Calculated properties

| crystal | symmetry | system | functional | remark | top optical phonon [cm-1] | measured |
|---|---|---|---|---|---|---|
| Zn₂MgF₆ | P-31m, #162 | - | SevenNet-l3i5+D3(BJ) (machine-learned potential) | without LO-TO splitting | 458 | - |
| Al₂Ga₂N₃Sb | C2, #5 | - | PET-OMAD-S (machine-learned potential) | without LO-TO splitting | 615 | - |
| Cd₂YPO₆ | R-3, #148 | - | HSE06 hybrid DFT | without LO-TO splitting | 818 | - |
| RuLiAs | P-62m, #189 | - | DFT (PBEsol) | without LO-TO splitting | 436 | - |
| V2TiMoSi4 | Pmm2 | - | MACE-MPA-0 (machine-learned potential) | without LO-TO splitting | 269 | - |
| magnesium silicide (Mg₂Si) | Fm-3m, #225 | at 1.5 GPa | DFT (PBEsol) | without LO-TO splitting | 295 | Mg2Si (Fm-3m) at ambient pressure: highest zone-centre phonon 267 cm⁻¹ (at 300 K) |
| calcium gallate (CaGa₂O₄) | Cmcm, #63 | - | r2SCAN meta-GGA | without LO-TO splitting | 705 | - |
| InCu₂LaO₄ | P-3m1, #164 | +1.5% biaxial strain in the (0001) plane | SevenNet-0 (machine-learned potential) | without LO-TO splitting | 737 | - |
| MgIn2SeS3 | P1 | +3.6% uniaxial strain along [100] | r2SCAN meta-GGA | without LO-TO splitting | 339 | - |
| GaAl₄ | I4/m, #87 | on the lattice of Al4Si | DFT (PBEsol) | without LO-TO splitting | 316 | - |
| ZnSr₂SbAs | Cmc2₁, #36 | - | PET-OMat-S+D3(BJ) (machine-learned potential) | without LO-TO splitting | 219 | - |
| chalcopyrite silver indium telluride | - | - | r2SCAN meta-GGA | without LO-TO splitting | 164 | highest zone-centre phonon 168 cm⁻¹ (far-infrared reflectivity) |